First-principles data

According to DFT (LDA), Ru3Co5 [Pmm2, #25] ((010) in-plane biaxial strain of +3%) has a longest distance from Co to its first shell of neighbours of 2.673 Å and a strain normal to the (010) plane of -1.680 %.

According to DFT-PBEsol, ScGaAl2O6 [Cm, #8] has a theoretical band gap of 3.83 eV.

According to PET-OMat-S (machine-learned potential), PtCo3Si4 [R3, #146] (remark: without LO-TO splitting) has a highest zone-center phonon of 393 cm-1.

According to DFT-PBE, InGaAl2N4 [P1, #1] has a density of 5.050 g/cm³, a mean distance to the nearest neighbour of 1.949 Å, a lattice constant a of 5.609 Å, a lattice constant b of 5.610 Å and a lattice constant c of 6.512 Å.

According to DFT-r2SCAN, CoV2RuO6 [R3, #146] ((0001) in-plane biaxial strain of +1%) (remark: doubtful) has a lattice constant a of 4.979 Å.

At the MACE-MPA-0 (machine-learned potential) level, ZrHf5C6 [C2/m, #12] shows a formation energy of -1.00 eV/atom.

At the MACE-MPA-0 (machine-learned potential) level, Pb3HfZrSnO9 [P3m1] shows a formation energy of -2.29 eV/atom.

According to DFT-PBEsol, Y2ScInN4 [R3m, #160] has an electron effective mass of 0.36 m_e.

At the DFT-r2SCAN level, ScAl3N4 [Cm] (+1% biaxial strain in the (100) plane) shows an electron effective mass of 0.34 m_e.

At the r²SCAN+rVV10 level, MgTi2O4 [Fd-3m, #227] shows a density of states within about 0.4 eV of the Fermi level of 0.438 states/eV per atom, a spin polarisation near the Fermi level of 76.14 % and a largest spin moment on one atom of 0.805 μB.

At the revPBE+U level, SrTiO3 [P4mm, #99] shows a volume of 12.6 Å³/atom. In experiments on SrTiO3 (Pm-3m), the volume is 11.91 Å³/atom (diffraction).

According to DFT-PBE, MgZnO2 [P3m1] has a bulk modulus of 121 GPa.

According to DFT-PBEsol, NaBiF6 [Fm-3m] (remark: doubtful) has a lowest optical phonon at the zone centre (negative if imaginary) of -30.99 cm⁻¹.

At the DFT-PBEsol level, half-Heusler MnNiSb shows a volume of 16.4 Å³/atom. In experiments on MnNiSb (F-43m), the volume is 17.16 Å³/atom (diffraction).

According to PET-OMAD-S (machine-learned potential), monoclinic ZrO2 [P2_1/c, #14] ((001) in-plane biaxial strain of -3%) has an energy relative to the unstrained cell of 24.85 meV/atom and a mean in-plane stress, positive in tension of -11.26 GPa.

According to DFT-r2SCAN, SnCd3Se3Te [Pm, #6] (lattice parameters set to SnGe3Se3Te values) has a theoretical band gap of 0.00 eV.